Q: What does PBE give for Ta2OsIrSi2 [Pmc2_1, #26]?
A: The volume is 15.0 A^3/atom.

Task: estimate the r2SCAN result for Sc2MnIr5B2 [P4/mbm].
Answer: net spin moment 0.00 μB/atom
Experiment gives it a saturation moment per atom of 0.12 μB (approximate).

Q: What does HSE06 give for YZn3P3 [P63/mmc]?
A: The theoretical direct band gap is 2.02 eV, the crystallographic density Dx is 4.58 g/cm³ and the energy above the lowest-energy combination of other phases is -11 meV atom⁻¹.

Task: estimate the PBEsol result for Sc6Zr2Fe [I4/mmm, #139].
Answer: crystallographic density Dx 4.40 g/cm³ and total density of states (TDOS) at EF 1.23 per eV per atom

Task: estimate the r2SCAN result for Tb2Rh2CuBe [C2/m, #12] (remark: 4f moments left out).
Answer: net spin moment 0.00 μB/atom

Q: What does PBE give for monoclinic Cu2SiS3 [Cc, #9]?
A: The volume is 17.9 A^3/atom.

Task: estimate the r2SCAN+rVV10 result for BeSbF5 [P4/n, #85].
Answer: net spin moment 0.00 μB/atom

Task: estimate the PBE result for CuS [Fm-3m].
Answer: volume 14.6 A^3/atom
Experiment gives CuS (P63/mmc) a volume of 16.97 Å³/atom (diffraction).

Task: estimate the PBE result for LaCoNi3B4 [Pc] (no spin).
Answer: volume 11.0 A^3/atom

Q: What does r2SCAN give for Na2H(BH4) [Pc, #7]?
A: The modulus of elasticity in tension is 15 GPa.

Task: estimate the r2SCAN+U result for Zr2TiO3 [P-62m, #189].
Answer: volume 12.2 A^3/atom

Q: What does r2SCAN+rVV10 give for PtICl [P-1, #2]?
A: The formation energy is -0.34 eV atom⁻¹.